With MACE-MPA-0 (machine-learned potential), we obtain for SrAuSbTe3 in P2_1/m a volume of 33 Å^3/atom.

As measured, SmRuGe (Pnma) has a volume of 19.11 Å³/atom (diffraction). Calculations on SmRuGe in P4/nmm with PET-OMat-S (machine-learned potential) yield a volume of 21 Å^3/atom.

Calculations on ordered BeGeP0.5As1.5 in C2 with MACE-MPA-0+D3(BJ) (machine-learned potential) yield a volume of 19 Å^3/atom.

Calculations on Ni2AgSb4 in C2/m with HSE06 (remark: doubtful: it relaxed to a cell whose proportions differ from the given one's by over 8%) yield a volume of 22 Å^3/atom.